Computed values

crystal & space group & case & functional & remark & result & expt. \\
\hline
CoTi$_2$ & I4/mmm, no. 139 & +2.4% uniaxial deformation along [110], cell otherwise fixed & DFT-r2SCAN & - & net moment 0.18 μB per atom & - \\
enstatite (MgO$_3$Si) & - & - & DFT-r2SCAN & - & lowest optical phonon at the zone centre (negative if imaginary) 83.73 cm⁻¹ & - \\
F$_6$NaRh & R$\bar{3}$, no. 148 & +0.5% (0001) biaxial strain & DFT-r2SCAN & doubtful: the cell may not be fully relaxed & lattice constant a 5.112 Å; density 3.616 g/cm³ & unstrained F6NaRh (R-3): a = 5.24, c = 14.62 Å (powder XRD) \\
Al$_2$NiPt & P4/mmm, no. 123 & +1.5% shear deformation between [100] and [001] & DFT-HSE06 & - & density of states within about 0.2 eV of the Fermi level 0.271 states/eV per atom; mean Fermi velocity 9.868 10⁵ m/s; energy relative to the unstrained cell 0.932 meV/atom; shear stress 1.550 GPa & - \\
Ag$_2$YZn & C2/c, no. 15 & - & PET-OMat-S (machine-learned potential) & - & energy of formation -0.30 eV per atom & - \\
AgNi$_4$PdSn$_8$ & C2/m, no. 12 & - & DFT-HSE06 & - & density of states within about 0.4 eV of the Fermi level 0.277 states/eV per atom & - \\
C$_{12}$H$_{12}$S$_4$ & P2$_1$/c, no. 14 & pressurized to 4 GPa & optB88-vdW & - & computed band gap 1.04 eV & - \\
Co$_3$FeNi$_3$ & R3m, no. 160 & - & DFT-r2SCAN & - & density of states within about 0.2 eV of the Fermi level 0.913 states/eV per atom; spin polarisation near the Fermi level -70.94 %; largest spin moment on one atom 2.809 μB & - \\
Sr3MoO6 & C2/m & - & OFR2 & - & computed band gap 2.26 eV & - \\
Ag$_2$AlCuSe$_4$ & I$\bar{4}$, no. 82 & uniaxial strain ∥ [001]: +1.2% & DFT-PBEsol & - & computed band gap 0.00 eV & - \\
Xe & Im$\bar{3}$m, no. 229 & +1.2% shear deformation between [001] and [110] & HSE06+D3 & - & computed band gap 7.37 eV & unstrained Xe (Fm-3m): band gap = 9.28 eV (experimental value quoted from Haensel et al.) \\
CdIn$_6$Sr$_2$ & P$\bar{3}$m1, no. 164 & - & DFT-PBEsol & - & density of states within about 0.2 eV of the Fermi level 0.437 states/eV per atom & - \\